Simulation summary

When InGaAl2O6 (space group Cm) (-3% biaxial strain in the (010) plane) is calculated with DFT-PBEsol, the a-axis lattice constant is 12.07 Å, the b is 3.148 Å, the c is 5.663 Å, the ρ$_{calc}$ is 5.292 g/cm^3, the mean nearest-neighbour distance is 1.809 Å and the shortest Ga nearest-neighbour distance is 1.944 Å. We ran DFT-PBE on Sc$_3$AlO$_6$ (space group Cm) and found that its a-axis lattice constant is 11.43 Å, its b is 3.108 Å, its c is 6.761 Å, its ρ$_{calc}$ is 3.704 g/cm^3, its mean nearest-neighbour distance is 1.979 Å and its β (conventional cell) is 105.8 degrees. We ran rVV10 on AlB3N4 (space group C2/m) (+1% biaxial strain in the (001) plane) and found that its a-axis lattice constant is 9.226 Å, its b is 5.323 Å, its c is 6.759 Å, its ρ$_{calc}$ is 2.511 g/cm^3, its mean nearest-neighbour distance is 1.509 Å and its shortest N nearest-neighbour distance is 1.452 Å. When Sc$_2$InGaO$_6$ (space group R3) is calculated with DFT-PBEsol, the a-axis lattice constant is 5.272 Å, the c is 14.18 Å, the ρ$_{calc}$ is 5.405 g/cm^3, the mean nearest-neighbour distance is 2.017 Å, the shortest In nearest-neighbour distance is 2.127 Å and the longest In–neighbour distance in the first coordination sphere is 2.271 Å. When AlGa3N4 (space group Cm) is calculated with DFT (LDA), the a-axis lattice constant is 11.56 Å, the b is 3.140 Å, the c is 5.435 Å, the ρ$_{calc}$ is 5.569 g/cm^3, the mean nearest-neighbour distance is 1.906 Å and the β (conventional cell) is 118.0 degrees. When Ta$_3$VO$_{10}$ (space group Pm) (+1.6% equibiaxial strain in (001)) is calculated with DFT-PBEsol, the a-axis lattice constant is 3.941 Å, the b is 3.851 Å, the c is 12.55 Å, the ρ$_{calc}$ is 6.573 g/cm^3, the mean nearest-neighbour distance is 1.849 Å and the shortest Ta nearest-neighbour distance is 1.841 Å. When InGaO3 (space group R3c) (+0.8% biaxial strain in the (0001) plane) is calculated with DFT-PBEsol, the a-axis lattice constant is 5.303 Å, the c is 13.70 Å, the ρ$_{calc}$ is 6.940 g/cm^3, the mean nearest-neighbour distance is 1.986 Å, the shortest In nearest-neighbour distance is 2.123 Å and the longest In–neighbour distance in the first coordination sphere is 2.256 Å. When Al$_2$NP (space group P3m1) is calculated with DFT-PBE, the a-axis lattice constant is 3.489 Å, the c is 5.794 Å, the ρ$_{calc}$ is 2.690 g/cm^3, the mean nearest-neighbour distance is 2.038 Å, the shortest Al nearest-neighbour distance is 1.911 Å and the longest Al–neighbour distance in the first coordination sphere is 2.073 Å. We ran DFT-PBEsol on beryllium (space group P6$_3$/mmc) and found that its a-axis lattice constant is 2.257 Å, its c is 3.560 Å, its ρ$_{calc}$ is 1.905 g/cm^3 and its mean nearest-neighbour distance is 2.206 Å. As measured, Be (P63/mmc) has a = 2.285, c = 3.583 Å (hcp) and a density of 1850 kg/m³, or 1.85 g/cm³ (at STP). We ran DFT-PBEsol on Eu$_2$CdZn (space group P4/mmm) and found that its a-axis lattice constant is 3.710 Å, its c is 7.560 Å, its ρ$_{calc}$ is 7.689 g/cm^3, its mean nearest-neighbour distance is 3.201 Å, its shortest Cd nearest-neighbour distance is 3.301 Å and its longest Cd–neighbour distance in the first coordination sphere is 3.780 Å. We ran DFT-PBE on HfZrVRe3 (space group P63mc) (+3% biaxial strain in the (0001) plane) and found that its a-axis lattice constant is 5.456 Å, its c is 8.222 Å, its ρ$_{calc}$ is 13.78 g/cm^3, its mean nearest-neighbour distance is 2.733 Å, its shortest Zr nearest-neighbour distance is 2.993 Å and its longest Zr–neighbour distance in the first coordination sphere is 3.306 Å. We ran DFT-PBEsol on ScGa2AlN4 (space group P-42m) (-1% biaxial strain in the (001) plane) and found that its a-axis lattice constant is 4.534 Å, its c is 4.571 Å, its ρ$_{calc}$ is 4.726 g/cm^3, its mean nearest-neighbour distance is 1.938 Å, its shortest N nearest-neighbour distance is 1.906 Å and its longest N–neighbour distance in the first coordination sphere is 2.050 Å. We ran DFT-PBEsol on hexagonal La2O3 (space group P-3m1) and found that its a-axis lattice constant is 3.905 Å, its c is 6.036 Å, its ρ$_{calc}$ is 6.789 g/cm^3 and its mean nearest-neighbour distance is 2.418 Å. In the lab, La2O3 (P-3m1) shows a = 3.937, c = 6.13 Å (hexagonal) and a density of 6.51 g/cm³ (approximate). When γ-TiFeH$_2$ (space group Cmmm) (-0.8% equibiaxial strain in (001)) is calculated with DFT-PBE, the a-axis lattice constant is 6.084 Å, the b is 6.971 Å, the c is 2.797 Å, the ρ$_{calc}$ is 5.920 g/cm^3, the mean nearest-neighbour distance is 1.832 Å and the shortest H nearest-neighbour distance is 1.763 Å. When unstrained TiFeH2 (phase not stated) is measured, the density is 5.47 g/cm³. We ran DFT-PBEsol on titanium(IV) oxide(B) and found that its a-axis lattice constant is 12.15 Å, its b is 3.727 Å, its c is 6.528 Å, its ρ$_{calc}$ is 3.751 g/cm^3, its mean nearest-neighbour distance is 1.848 Å and its β (conventional cell) is 107.0 degrees. When it is measured, a = 12.179, b = 3.741, c = 6.525 Å (powder, diffraction, on the paper's own axes) and the density is 3.73 g/cm³ (TiO2(B), monoclinic). When BiAl3O6 (space group R3) is calculated with DFT-PBE, the a-axis lattice constant is 5.141 Å, the c is 13.57 Å, the ρ$_{calc}$ is 6.189 g/cm^3 and the mean nearest-neighbour distance is 1.943 Å. When HfWN$_2$ (space group P$\bar{3}$m1) is calculated with DFT-PBEsol, the a-axis lattice constant is 2.909 Å, the c is 5.835 Å, the ρ$_{calc}$ is 15.16 g/cm^3, the mean nearest-neighbour distance is 2.208 Å, the shortest W nearest-neighbour distance is 2.191 Å and the longest W–neighbour distance in the first coordination sphere is 2.191 Å. When Ga$_2$BAs$_3$ (space group P3m1) is calculated with DFT-PBE, the a-axis lattice constant is 3.851 Å, the c is 9.533 Å, the ρ$_{calc}$ is 5.086 g/cm^3 and the mean nearest-neighbour distance is 2.285 Å. When FeNiB$_2$ (space group Pmn2$_1$) is calculated with DFT-PBE, the a-axis lattice constant is 3.073 Å, the b is 5.201 Å, the c is 3.963 Å, the ρ$_{calc}$ is 7.140 g/cm^3, the mean nearest-neighbour distance is 1.967 Å and the shortest Ni nearest-neighbour distance is 2.137 Å. When cubic Cs3Sb (space group Fm-3m) (at 0.5 GPa) is calculated with DFT-PBEsol, the a-axis lattice constant is 8.929 Å, the ρ$_{calc}$ is 4.856 g/cm^3, the mean nearest-neighbour distance is 3.866 Å, the shortest Cs nearest-neighbour distance is 3.866 Å, the longest Cs–neighbour distance in the first coordination sphere is 3.866 Å and the dilatation ΔV/V is -3.761 %. In the lab, Cs3Sb (Fm-3m) at ambient pressure shows a = 9.15 Å. In the lab, Cs3Sb (cubic, Fm-3m) at ambient pressure shows a density of 4.4 g/cm³. When NaCoCl$_3$ (space group Cmcm) (-0.8% equibiaxial strain in (001)) is calculated with DFT-PBEsol, the a-axis lattice constant is 3.529 Å, the b is 11.95 Å, the c is 8.983 Å, the ρ$_{calc}$ is 3.302 g/cm^3, the mean nearest-neighbour distance is 2.473 Å and the shortest Na nearest-neighbour distance is 2.772 Å. When NaY$_2$ScS$_4$ (space group C2/m) (+3% strain applied along the [010] axis) is calculated with DFT-PBE, the a-axis lattice constant is 12.61 Å, the b is 3.988 Å, the c is 6.726 Å, the ρ$_{calc}$ is 3.729 g/cm^3, the mean nearest-neighbour distance is 2.702 Å and the shortest Na nearest-neighbour distance is 2.749 Å. When Mo$_2$Re$_2$S$_7$Se (space group P3m1) is calculated with PBE+D3(BJ), the a-axis lattice constant is 3.145 Å, the c is 24.18 Å, the ρ$_{calc}$ is 6.954 g/cm^3, the mean nearest-neighbour distance is 2.405 Å, the shortest Se nearest-neighbour distance is 2.583 Å and the longest Se–neighbour distance in the first coordination sphere is 2.583 Å. We ran DFT-PBE on GaAl3As4 (space group P2/m) (+1% biaxial strain in the (100) plane) and found that its a-axis lattice constant is 6.028 Å, its b is 3.839 Å, its c is 6.642 Å, its ρ$_{calc}$ is 4.866 g/cm^3, its mean nearest-neighbour distance is 2.657 Å and its shortest As nearest-neighbour distance is 2.634 Å. When Si$_8$C$_5$Ge$_3$ (space group Cm) (-2.4% strain applied along the [001] axis) is calculated with DFT (r2SCAN), the a-axis lattice constant is 22.90 Å, the b is 3.360 Å, the c is 5.810 Å, the ρ$_{calc}$ is 3.854 g/cm^3, the mean nearest-neighbour distance is 1.983 Å and the shortest Ge nearest-neighbour distance is 2.231 Å. When MgGeN2 (space group R3m) (-0.75% biaxial strain in the (0001) plane) is calculated with DFT-PBEsol, the a-axis lattice constant is 3.176 Å, the c is 16.25 Å, the ρ$_{calc}$ is 4.387 g/cm^3, the mean nearest-neighbour distance is 1.870 Å, the shortest Mg nearest-neighbour distance is 1.984 Å and the longest Mg–neighbour distance in the first coordination sphere is 2.141 Å. In experiments on unstrained MgGeN2 (Pna21), the density is 4.41 g/cm³ (X-ray density, X-ray powder diffraction). When PbSi2C3 (space group P3m1) is calculated with DFT-PBEsol, the a-axis lattice constant is 3.284 Å, the c is 8.167 Å, the ρ$_{calc}$ is 6.516 g/cm^3, the mean nearest-neighbour distance is 1.928 Å, the shortest C nearest-neighbour distance is 1.834 Å and the longest C–neighbour distance in the first coordination sphere is 1.989 Å. When HfWSbP (space group Imm2) (-1.2% equibiaxial strain in (001)) is calculated with DFT-PBE, the a-axis lattice constant is 3.383 Å, the b is 3.610 Å, the c is 12.24 Å, the ρ$_{calc}$ is 11.44 g/cm^3, the mean nearest-neighbour distance is 2.572 Å and the shortest Sb nearest-neighbour distance is 2.752 Å. When W$_2$MoO$_9$ (space group Cmmm) (+2.4% equibiaxial strain in (001)) is calculated with DFT-PBE, the a-axis lattice constant is 7.639 Å, the b is 13.20 Å, the c is 3.819 Å, the ρ$_{calc}$ is 5.241 g/cm^3, the mean nearest-neighbour distance is 1.931 Å and the shortest O nearest-neighbour distance is 1.909 Å. When MnFePd6 (space group P4/mmm) (+0.75% biaxial strain in the (001) plane) is calculated with DFT-PBEsol, the a-axis lattice constant is 5.467 Å, the c is 3.801 Å, the ρ$_{calc}$ is 10.95 g/cm^3, the mean nearest-neighbour distance is 2.704 Å, the shortest Mn nearest-neighbour distance is 2.724 Å and the longest Mn–neighbour distance in the first coordination sphere is 2.733 Å. We ran DFT-PBE on In$_4$P$_3$As (space group Amm2) and found that its a-axis lattice constant is 4.253 Å, its b is 8.509 Å, its c is 12.04 Å, its ρ$_{calc}$ is 4.781 g/cm^3 and its mean nearest-neighbour distance is 2.593 Å. We ran DFT-PBE on TaNb$_6$Co$_6$C$_8$ (space group P6/m) and found that its a-axis lattice constant is 9.553 Å and its c is 3.010 Å.